{"compound": "PbSi2C3", "space_group": "P3m1", "system": "gallium atom occupying a silicon lattice site (Ga_Si) (site 1 of 4), 1/12 substitution", "method": "PBEsol+D3(BJ)", "remark": "doubtful: it includes the strain energy of another functional's geometry", "ΔE_sub [eV]": 1.19}
{"compound": "SnGe2Se2Te", "space_group": "Cmc21", "method": "HSEsol", "calculated bandgap energy [eV]": 0.96}
{"compound": "WMoRuCo5", "space_group": "Amm2", "method": "PBEsol+DMFT", "maximum dynamically screened moment of a d shell in the paramagnetic state [μB]": 0.290, "max. instantaneous d moment [μB]": 1.766, "m*/m_band": 1.472}
{"compound": "In4P3Sb", "space_group": "R3m", "system": "(11-20) surface plane, d_slab = 10.7 Å", "method": "r²SCAN+D3(BJ)+SOC", "electron affinity (EA) [eV]": 3.99}
{"compound": "Ga3Al2P2As3", "space_group": "Cm", "system": "neutral Al-on-As antisite (next to 3 Al and 1 Ga), 30-atom cell", "method": "HSEsol", "remark": "doubtful: the moment doesn't fit the electron count, so bands are partly filled on this k-mesh", "calculated largest energy gap near the Fermi level [eV]": 0.638, "calculated E_LUMO − E_HOMO [eV]": 0.000, "net magnetic moment of the simulation cell (spin only) [μB]": 1.5, "largest atomic spin magnetic moment [μB]": 0.220}
{"compound": "RuCuO4", "space_group": "Pnc2", "system": "tin atom occupying a ruthenium lattice site (Sn_Ru), 1/4 substitution", "method": "GGA-PBEsol", "remark": "doubtful: a missing or small moment may come from starting with too little spin, or none", "electronic density of states near the Fermi level (within about 0.4 eV) [states/eV per atom]": 0.585}
{"compound": "SnTaNbO6", "space_group": "Cm", "system": "(010) surface plane, d_slab = 3.8 Å", "method": "mBEEF", "electron affinity (EA) [eV]": 3.47}
{"compound": "W5Mo4", "space_group": "C2/m", "system": "(100) surface plane, d_slab = 14.1 Å", "method": "GGA-PBEsol", "electronic density of states near the Fermi level (within about 0.2 eV) [states/eV per atom]": 0.837}
{"compound": "HfZrCuSi4", "space_group": "Cmcm", "system": "(001) surface plane, d_slab = 7.3 Å", "method": "GGA-PBEsol", "electronic density of states near the Fermi level (within about 0.2 eV) [states/eV per atom]": 0.448}
{"compound": "Nb2Mo2CN3", "space_group": "P2/m", "system": "(110) surface plane, d_slab = 12.7 Å", "method": "r²SCAN", "average distance from each atom to its closest neighbor [Å]": 2.136, "film thickness t from the outermost nuclear positions [Å]": 11.63, "separation of the closest pair of atoms [Å]": 2.047}
{"compound": "LaZrAs", "space_group": "P4/nmm", "system": "(100) surface, 10.4 Å film", "method": "r²SCAN", "average distance from each atom to its closest neighbor [Å]": 2.939, "film thickness t from the outermost nuclear positions [Å]": 8.572, "separation of the closest pair of atoms [Å]": 2.818}
{"compound": "MgB7", "space_group": "C2/m", "method": "GGA-PBEsol", "calculated largest energy gap near the Fermi level [eV]": 1.424, "calculated E_LUMO − E_HOMO [eV]": 1.424, "expt.": "MgB7 (Imma): band gap 1.9 eV (single crystal, UV-vis spectroscopy)"}
{"compound": "Au5Ag4", "space_group": "I4/mmm", "system": "(100) surface, 4.3 Å film", "method": "GGA-PBEsol", "specific surface energy [J/m^2]": 1.30}
{"compound": "HfNbCSn", "system": "(10-10) film, thickness ≈ 8 Å, Pb substituted for the outermost Sn", "method": "GGA-PBEsol", "electronic density of states near the Fermi level (within about 0.2 eV) [states/eV per atom]": 0.729}
{"compound": "Ba4Mg3Zn", "space_group": "P4/mmm", "method": "BEEF-vdW", "electronic density of states near the Fermi level (within about 0.4 eV) [states/eV per atom]": 0.975}
{"compound": "Mg4Ag5AuInHg", "space_group": "P2/m", "method": "PET-MAD-S 1.6 (machine-learned potential)", "S-wave velocity of the polycrystalline material [km/s]": 1.535, "θD from elastic constants [K]": 195.4}
{"compound": "Sn3Ge3STe5", "space_group": "P1", "system": "neutral sulfur antisite on the tin site (S_Sn) (next to 2 S and 4 Te), 24-atom cell, μi = μi(pure element)", "method": "PET-MAD-S 1.6 (machine-learned potential)", "defect formation energy [eV]": 1.10}
{"compound": "Ti3IrO", "space_group": "Cmcm", "system": "ruthenium atom occupying an iridium lattice site (Ru_Ir), 1/6 substitution", "method": "r²SCAN+rVV10", "electronic density of states near the Fermi level (within about 0.4 eV) [states/eV per atom]": 0.614}
{"compound": "MgMn2Rh3", "space_group": "P4/mmm", "method": "MACE-MPA-0 (machine-learned potential)", "elastic stiffness c44 [GPa]": 90.57, "ν (Hill average)": 0.294, "longitudinal acoustic velocity (polycrystalline average) [km/s]": 5.445, "S-wave velocity of the polycrystalline material [km/s]": 2.939, "θD from elastic constants [K]": 400.9}
{"compound": "PtPdTe2Se2", "space_group": "P21/c", "system": "phosphorus atom occupying a selenium lattice site (P_Se), 1/8 substitution", "method": "r²SCAN+rVV10", "calculated E_LUMO − E_HOMO [eV]": 0.000}
{"compound": "Pb4SeTe3", "space_group": "P-1", "method": "r²SCAN", "cell parameter a [Å]": 4.559, "cell parameter along the b axis [Å]": 7.886, "lattice constant c [Å]": 7.895, "theoretical density [g/cc]": 8.006, "average distance from each atom to its closest neighbor [Å]": 3.177, "average bond length from Se to its 6 closest atoms [Å]": 3.132}
{"compound": "ZrRhAs", "space_group": "F-43m", "system": "neutral arsenic antisite on the rhodium site (As_Rh), 24-atom cell, μi = μi(pure element)", "method": "r²SCAN-L", "defect formation energy [eV]": 4.12}
{"compound": "β-Ge3N4", "space_group": "P63/m", "system": "Se substituting for Ge, 1 in 18", "method": "rev-vdW-DF2", "calculated largest energy gap near the Fermi level [eV]": 1.044, "calculated E_LUMO − E_HOMO [eV]": 1.044}
{"compound": "Ti4VPd3", "space_group": "P4/mmm", "system": "(110) surface plane, d_slab = 10.2 Å", "method": "GGA-PBEsol", "specific surface energy [J/m^2]": 2.09}
{"compound": "Co2WSiGe", "space_group": "Cmcm", "method": "BEEF-vdW", "V/N [Å³ per atom]": 13.1}
{"compound": "LaCu2P2", "space_group": "P4/nmm", "system": "(100) surface plane, d_slab = 8.4 Å", "method": "PBEsol+SOC", "electronic density of states near the Fermi level (within about 0.2 eV) [states/eV per atom]": 0.224}
{"compound": "ZnTe", "space_group": "R-3m", "system": "sheet, 2 ML", "method": "HSE06+D3", "average electron effective mass [m_0]": 0.11}
{"compound": "RhAu2Zn3", "space_group": "P4/mmm", "system": "(110) surface plane, d_slab = 6.4 Å", "method": "r²SCAN", "remark": "doubtful", "electronic density of states near the Fermi level (within about 0.2 eV) [states/eV per atom]": 0.286}
{"compound": "hexagonal LaBr3", "method": "GGA-PBEsol", "cell parameter a [Å]": 7.925, "lattice constant c [Å]": 4.450, "expt.": "a = 7.965, c = 4.512 Å"}
{"compound": "rhombohedral perovskite LaGaO3", "system": "antimony atom occupying a gallium lattice site (Sb_Ga), 1/6 substitution", "method": "GGA-PBEsol", "remark": "doubtful: two programs disagree under PBEsol", "ΔE_sub [eV]": 3.69}
{"compound": "Ti2Mn3Si", "space_group": "P63/mmc", "system": "(10-10) surface plane, d_slab = 12.2 Å", "method": "GGA-PBEsol", "net magnetic moment μ [Bohr magnetons per atom]": 0.24}
{"compound": "TiRuFeGe", "space_group": "F-43m", "system": "thallium atom occupying a germanium lattice site (Tl_Ge), 1/8 substitution", "method": "PET-OMat-S (machine-learned potential)", "ΔE_sub [eV]": 2.76}